Simulation summary

Formula; Space group; experimental value; Theory; Atomic volume [Å3/atom]
Cd3SeTe2; Cc; -; bond-order (force field); 31.7
CaMgAg4In2; C2/m; -; r2SCAN; 20.3
V5Pd; Cmmm; -; r2SCAN; 13.5
Rb2PdH4; I4/mmm; Rb2PdH4 (P42/mnm): volume 20.60 Å³/atom (diffraction); r2SCAN; 21.3
Ti5Mn4Cu; P4/mmm; -; PET-OMat-S (machine-learned potential); 13.6
NbCoPb; F-43m; -; LDA; 17.5
Sr2Hg3Al; P-6m2; -; SG4; 26.8
LiB6C; Amm2; -; r2SCAN; 7.4